First-principles data

Compound	Symmetry	Theory	Result	measured
YCuGa$_2$Al	No. 119	r2SCAN meta-GGA	colour CIELAB (L*) 78; colour CIELAB (a*) 2; colour CIELAB (b*) 0.00; colour CIELAB (C*) 2	-
GdRhPO	No. 129	r2SCAN meta-GGA	volume 15.9 Å³/atom	-
FeO (iron(II) oxide)	No. 12	HSE06 hybrid DFT	sizes of the largest moments within atomic spheres (Fe) 3.38 μB	FeO (Fm-3m): ordered moment = 4.03 μB (for Fe, for the composition Fe₀.₉₉O, at 8 K, by neutron diffraction, on a powder)
Ca$_6$PtAu$_5$	No. 65	r2SCAN meta-GGA	permittivity at 633 nm (ε1) -1.8; permittivity at 633 nm (ε2) 9.9	-
TlYBr$_4$	No. 12	r2SCAN+rVV10	mean Bader basin volume (Tl) 33.1 Å³; mean Bader basin volume (Y) 14.8 Å³; mean Bader basin volume (Br) 38.7 Å³	-
SrCuIn	P21/m	r2SCAN meta-GGA	unscreened plasma energy of free electrons 3.90 eV; least unscreened plasma energy over polarisations 2.67 eV; lowest plasmon 10.40 eV; plasmonic quality −ε1/ε2 at 633 nm 0.32; sunlight absorbed by an opaque piece 43 %; daylight through a 10 nm film 35 %	-
Y$_2$MnRu$_3$	No. 166	r2SCAN meta-GGA	states at the Fermi level per eV per atom of its element (Y 4d) 0.39; states at the Fermi level per eV per atom of its element (Mn 3d) 0.41; states at the Fermi level per eV per atom of its element (Ru 4d) 1.01	-
Au$_5$Ge	No. 65	r2SCAN meta-GGA	energy of formation 0.09 eV/atom	-
CaMnO2Cl	C2/m	r2SCAN+U	distance to the next valence band of its spin 0.50 eV	-
NbAl$_{12}$	No. 204	r2SCAN meta-GGA	reflectance (450 nm) 72 %; reflectance (550 nm) 70 %; reflectance (633 nm) 73 %; reflectance (650 nm) 73 %	-
Cu4GeP10	R3m	HSE06 hybrid DFT	computed band gap 0.71 eV	-
RbK2AmV2O8	P-3m1	r2SCAN shifted to the HSE06 gap	onset of direct absorption at 1 per μm 3.17 eV; computed onset above band gap 0.05 eV; onset of direct absorption at 10 per μm 3.21 eV; direct absorption at 589 nm 0.00 per μm; efficiency of an ideal solar cell 0.5 μm thick by direct absorption 1.7 %	-